DFT results

At the HSE06 hybrid DFT level, SnGe3 (P-3m1) (+4.5% biaxial strain in the (0001) plane) shows a theoretical energy gap of 0.00 eV. According to HSE06 hybrid DFT, BiSb3S2Te4 (No. 160) ((001) plane strained biaxially by +2.4%, remaining dimensions unchanged) (remark: doubtful: the gap is so narrow that the bands may be crossed or inverted) has a theoretical energy gap of 0.12 eV. According to PW91, NbRu2Ti (Fm-3m) has a V/N of 15.3 Å³ per atom. At the PBE+U level, Co2InFeO5 (P63/mmc) shows a net spin moment of 0.00 Bohr magnetons per atom. At the PET-OMat-S (machine-learned potential) level, TiTa2NbO8 (No. 12) shows a V/N of 11.9 Å³ per atom. According to DFT (PBE), ordered W0.5Mo0.5Co3 (No. 187) (under 20 GPa pressure) has a D(E) averaged from about 0.2 eV below to about 0.2 eV above E_F of 0.736 states/eV per atom, a spin polarization near the Fermi level of -6.49 % and a maximum spin magnetic moment on a single atom of 0.314 μB. At the PBEsol+SOC level, ordered Hf0.25Zr0.75O2 (No. 115) (remark: doubtful) shows an orientationally averaged effective hole mass (harmonic average) of 1.587 m_0. According to DFT (PBEsol), YNbO4 (Cmmm) has a transverse acoustic velocity v_T in polycrystalline form of 3.862 km/s and a θ_D from elastic constants of 546.1 K. According to mBJ, Na6S5O (No. 157) (+3.6% equibiaxial strain in (0001)) has an electron effective mass m* of 0.43 m_0. According to HSE06@PBE, ordered SnS0.5Se1.5 (No. 164) (P-3m1 configuration, 12% heteroatomic pairs) has a theoretical energy gap of 1.04 eV. At the DFT (PBEsol) level, delta′-NbN (+0.8% equibiaxial strain in (0001)) shows a lowest zone-center optical phonon frequency (negative if imaginary) of 168.7 1/cm. According to DFT-LDA, LiYCu4 (No. 216) has a lowest zone-center optical phonon frequency (negative if imaginary) of 136.2 1/cm. According to HSE06@PBE, GaAlO3 (No. 146) (+3% equibiaxial strain in (0001)) has a theoretical energy gap of 4.96 eV. In experiments on GaAlO3 (alloy, R-3c), the band gap is 6.45 eV (film, XPS energy-loss onset). According to MACE-MPA-0 (machine-learned potential), HfSiC2 (No. 156) (P3m1 configuration, 12% heteroatomic pairs) has a V/N of 13.2 Å³ per atom. According to DFT (PBE), Ge2SiC (No. 115) (+1% equibiaxial strain in (001)) has a D(E) averaged from about 0.2 eV below to about 0.2 eV above E_F of 0.064 states/eV per atom, an E_strained − E_unstrained of 1.937 meV per atom and a ⟨σ_∥⟩ (tension positive) of 1.857 GPa. At the r2SCAN meta-GGA level, NbMoO5 (No. 107) shows a D(E) averaged from about 0.2 eV below to about 0.2 eV above E_F of 0.279 states/eV per atom.